DFT results

With hybrid DFT (HSE06), we obtain for zinc metagermanate (R3̄c) a mean atomic volume of 9 Å³/atom.
Calculations on nickel(II) titanate (R32) (ordered R32 structure with 88% unlike-atom pairs) with DFT (r2SCAN) (remark: not the ground state) yield a mean atomic volume of 10 Å³/atom. Experiment gives NiTiO3 (R-3) a volume of 10.08 Å³/atom (diffraction).
With DFT-PBEsol, we obtain for MoVGaC (P3̄m1) a mean atomic volume of 12 Å³/atom.
Calculations on hexagonal Ni₃In ((0001)-plane biaxial strain: +4.5%) with CHGNet 0.3.0 (machine-learned potential) yield a mean atomic volume of 14 Å³/atom.
Calculations on Ni₆SiGe (P4/mmm) with DFT-PBEsol yield a mean atomic volume of 11 Å³/atom.
Calculations on Pt5Ag3 (Amm2) (-1% biaxial strain in the (001) plane) with EAM (force field) yield a mean atomic volume of 15 Å³/atom.
With HSE06+D3, we obtain for carbon dioxide phase III (at a pressure of 4 GPa) a mean atomic volume of 12 Å³/atom. In the lab, CO2 (Pa-3) at ambient pressure shows a volume of 14.82 Å³/atom (150 K, diffraction).
With DFT (r2SCAN), we obtain for Ti₃NbCoAl₅ (P4mm) a mean atomic volume of 15 Å³/atom.
Calculations on perovskite calcium titanate (Pnma) with LDA+U yield a mean atomic volume of 11 Å³/atom. In experiments on it, the volume is 11.17 Å³/atom (298 K, diffraction).
With DFT-PBEsol, we obtain for Sc₂TlInSe₄ (P2/m) a mean atomic volume of 25 Å³/atom.
Calculations on VCrAs₂ (Pmc2₁) with DFT (r2SCAN) yield a mean atomic volume of 15 Å³/atom.
Calculations on MoReS3Se (P3m1) (at 6 GPa) with rev-vdW-DF2 yield a mean atomic volume of 17 Å³/atom.
Calculations on C₄H₈N₂S₃ (P2₁) (at a pressure of 3 GPa) with rVV10 yield a mean atomic volume of 10 Å³/atom.
With CHGNet 0.3.0 (machine-learned potential), we obtain for Ba₂LaTaO₆ (C2/m) (-0.5% axial strain in the [100] direction) a mean atomic volume of 17 Å³/atom.
With DFT-PBEsol, we obtain for BaNiO₂ (Cmcm) ((100)-plane biaxial strain: +2.4%) a mean atomic volume of 16 Å³/atom. As measured, unstrained BaNiO2 (Cmcm) has a volume of 15.58 Å³/atom (diffraction).
Calculations on CaLaY₂Te₄ (P2/m) (+1.6% axial strain in the [001] direction) with BEEF-vdW yield a mean atomic volume of 32 Å³/atom.
Calculations on manganese mononitride (I4/mmm) ((001)-plane biaxial strain: +2%) with DFT (LDA) yield a mean atomic volume of 8 Å³/atom.
With PET-MAD-S 1.6 (machine-learned potential), we obtain for Ti₂ZrRuN₄ (P6̄m2) (at a pressure of 3 GPa) a mean atomic volume of 10 Å³/atom.
With GFN1-xTB (tight binding), we obtain for B₆NP₄As (P3m1) (at a pressure of 2.5 GPa) a mean atomic volume of 11 Å³/atom.
Calculations on Ga3Al2As5 (I-4m2) with DFT (r2SCAN) yield a mean atomic volume of 23 Å³/atom.
With OFR2, we obtain for ScTiP₂ (P4/mmm) a mean atomic volume of 17 Å³/atom.
With PET-OMAD-S (machine-learned potential), we obtain for La₂Pt₈P (Amm2) (+1.6% axial strain in the [100] direction) a mean atomic volume of 18 Å³/atom.
Calculations on Hf3PtSe8 (P-1) (P-1 order) with rev-vdW-DF2 yield a mean atomic volume of 24 Å³/atom.
Calculations on Hf₃Ta₄TiSi₄ (Amm2) ((001)-plane biaxial strain: +2%) with DFT (r2SCAN) yield a mean atomic volume of 17 Å³/atom.